Q: What does PET-MAD-S 1.6+D3(BJ) (machine-learned potential) give for GaAlAs₂ (P3m1, no. 156)?
A: The B0 is 70 GPa.

Task: estimate the r2SCAN+rVV10 result for SnWS₂Se₂ (P3m1, no. 156).
Answer: B0 42 GPa

Task: estimate the r2SCAN meta-GGA result for CuPt-ordered In₂AsSb.
Answer: B0 49 GPa

Q: What does rigid-ion Morse (force field) give for Ba₃Zr₂TiO₉ (P4/mmm, no. 123)?
A: The B0 is 175 GPa.

Q: What does PET-OMAD-S (machine-learned potential) give for rock-salt hafnium nitride (Fm3̄m, no. 225)?
A: The B0 is 264 GPa.
Measurements on HfN (Fm-3m) find a bulk modulus of 260 GPa.

Q: What does PBEsol+D3(BJ)-ATM give for Al₃P₂As (P3m1, no. 156)?
A: The B0 is 86 GPa.

Task: estimate the DFT (PBEsol) result for Cs₂ZnS₂O₆ (R3̄m, no. 166).
Answer: B0 32 GPa

Q: What does DFT (PBE) give for wurtzite GaSb (P63mc)?
A: The B0 is 46 GPa.
Measurements on GaSb (zincblende, F-43m) find a bulk modulus of 56 GPa.